Cs2FCl (#166) by PET-MAD-S 1.6 (machine-learned potential) -> energy of formation -2.55 eV per atom
PdIr3Ge2Si2 (Pm) by r2SCAN meta-GGA -> density of states within about 0.2 eV of the Fermi level 0.249 states/eV per atom
alpha-NaVO2, using the NaCrO2 cell parameters by DFT (PBEsol) -> density of states within about 0.2 eV of the Fermi level 0.858 states/eV per atom, mean Fermi velocity 0.651 10⁵ m/s, spin polarisation near the Fermi level 98.27 %, largest spin moment on one atom 1.802 μB [measured: unstrained NaVO2 (C2/m): ordered moment = 0.98 μB (powder, for V)]
dolomite-type CaB2SnO6 by DFT (PBE) -> lattice constant a 4.910 Å, lattice constant c 16.34 Å, density 4.036 g/cm³, mean distance to the nearest neighbour 1.557 Å, shortest distance from Ca to its first shell of neighbours 2.399 Å, longest distance from Ca to its first shell of neighbours 2.399 Å [measured: a = 4.85 Å (nordenskioldine), density = 4.22 g/cm³ (nordenskioldine, dolomite type, calculated from cell, X-ray)]